Simulation summary

[SevenNet-0+D3(BJ) (machine-learned potential)] CuPt-ordered GaInAs2 (space group R3m), under uniaxial strain of +1.5% in the [0001] direction: volume = 26 A^3/atom
[PW91] wurtzite CdSe (space group P63mc), -0.8% biaxial strain in the (0001) plane: min. optical phonon freq. at Γ (imag. as negative) = 30.27 cm-1
[PET-MAD-S 1.6 (machine-learned potential)] 2H-SiC (space group P63mc): total-energy difference E − E_R3m = 10.83 meV per atom
[DFT-r2SCAN] NbAl (space group Cmmm): volume = 17 A^3/atom
[DFT-PBE] AlInN2 (space group Pmn21), at 1.5 GPa: a-axis lattice constant = 3.312 angstrom, cell parameter along the b axis = 5.884 angstrom, unit-cell parameter c = 5.316 angstrom, volumetric mass density = 5.443 g cm⁻³, mean NN distance = 1.956 angstrom, shortest bond length from In to its first coordination sphere = 2.133 angstrom
[CHGNet 0.3.0 (machine-learned potential)] ScBiFe2O6 (space group R3): C44 = 41.22 GPa, Hill-averaged Poisson ratio = 0.332, longitudinal sound velocity v_l (polycrystalline) = 5.013 km/s, transverse elastic wave velocity in the polycrystal = 2.516 km/s, θ_D from elastic constants = 365.5 K
[WC] Pt3Au (space group Pm-3m), on the lattice of Ni3Au (remark: without LO-TO splitting): ω_max(Γ) = 324 cm-1
[DFT-PBEsol] PbGeSi (space group P3m1): volumetric mass density = 6.303 g cm⁻³, mean NN distance = 2.516 angstrom, a-axis lattice constant = 4.213 angstrom, unit-cell parameter c = 21.11 angstrom, mean distance between the lead site and the 4 closest atoms = 2.694 angstrom
[DFT-PBE] spinel Ni2GeO4: magnetic moment per atom = 0.6 μB per atom
[DFT (LDA)] SnPtAgLi (space group F-43m): volume = 16 A^3/atom
[GFN1-xTB (tight binding)] GeSi5N8 (space group Pm) (remark: without LO-TO splitting): ω_max(Γ) = 858 cm-1
[DFT (LDA)] Ga4I7 (space group R-3m), in the Ga4Br7 lattice: effective mass of electrons = 0.20 m0
[DFT-PBEsol] B3 AlSb: a-axis lattice constant = 6.155 angstrom, volumetric mass density = 4.236 g cm⁻³, mean NN distance = 2.665 angstrom, shortest bond length from Sb to its first coordination sphere = 2.665 angstrom, longest Sb–neighbour distance in the first coordination sphere = 2.665 angstrom [observed: a = 6.136 Å (zincblende, 298 K), density = 4.26 g/cm³ (cubic, 298 K)]
[DFT-PBE] CuRh (space group Pm-3m), at 12 GPa: a-axis lattice constant = 2.919 angstrom, volumetric mass density = 11.12 g cm⁻³, mean NN distance = 2.528 angstrom
[PET-MAD-S 1.6 (machine-learned potential)] InGaAl2N4 (space group Pm), -2.4% biaxial strain in the (010) plane: volume = 12 A^3/atom
[DFT-PBEsol] zinc-blende SnC (space group F-43m): theoretical E_g = 0.8 eV
[PET-OMAD-S (machine-learned potential)] Sn3GeSi8 (space group Cm), under uniaxial strain of +2% in the [010] direction: strain energy E_s = 2.722 meV per atom, tension-positive uniaxial stress = 1.855 GPa
[DFT-PBEsol] MoTe2, two-dimensional crystal: a-axis lattice constant = 3.483 angstrom, mean NN distance = 2.700 angstrom, out-of-plane distance between the outermost atoms = 3.605 angstrom, shortest bond length from Te to its first coordination sphere = 2.700 angstrom, longest Te–neighbour distance in the first coordination sphere = 2.700 angstrom
[HSE06@PBE] AlGa3As4 (space group Amm2), under uniaxial strain of -3% in the [001] direction: theoretical E_g = 1.0 eV [observed: Ga0.75Al0.25As (alloy, F-43m): band gap = 1.81 eV (film, 300 K, direct, reflectivity)]
[DFT-PBE] BN (space group Fmm2) (remark: doubtful: it includes the strain energy of another functional's geometry): E_form = -1.3 eV per atom [observed: BN (phase not stated): formation enthalpy = -60.7 kcal/mol (powder, 298 K, combustion calorimetry)]
[PBE+D3(BJ)] antifluorite Na2Te, under uniaxial strain of +2.4% in the [111] direction: strain energy E_s = 2.081 meV per atom, tension-positive uniaxial stress = 0.775 GPa
[DFT-PBE] Nb3TiSe8 (space group C2/m): volume = 22 A^3/atom
[rVV10] trigonal Te (space group P3221), -2.25% isotropic strain within the (0001) plane (remark: without LO-TO splitting): ω_max(Γ) = 121 cm-1 [observed: unstrained Te (hexagonal (trigonal) tellurium, P3121): highest zone-centre phonon = 141.1 cm⁻¹ (Raman)]
[WC] MoS2, two-dimensional crystal, under an in-plane biaxial strain of -1.2%: theoretical lowest direct bandgap = 1.916 eV
[revPBE+D3(BJ)] Cu2ZnO4 (space group I41/amd): volume = 11 A^3/atom
[MACE-MPA-0+D3(BJ) (machine-learned potential)] Al4SbP3 (space group P-43m): min. optical phonon freq. at Γ (imag. as negative) = 97.06 cm-1
[DFT-PBE] TiAl4C4 (space group P-3m1), in the Al4ZrC4 lattice: mean NN distance = 2.055 angstrom, mean distance between the titanium site and the 6 closest atoms = 2.311 angstrom
[mBJ] AgInSSe (space group Cc), on the lattice of AgGaSSe: hole conductivity effective mass (directional harmonic mean) = 0.449 m0
[GFN1-xTB (tight binding)] Si2GeSn (space group R3m) (remark: without LO-TO splitting): ω_max(Γ) = 380 cm-1
[DFT (LDA)] Cu2Ni (space group I4/mmm): volume = 11 A^3/atom
[DFT-PBE] Al5PtW2 (space group P4/mmm): volume = 15 A^3/atom
[AM05] CaLiP (space group P-62m), -1% isotropic strain within the (0001) plane: effective mass of electrons = 0.35 m0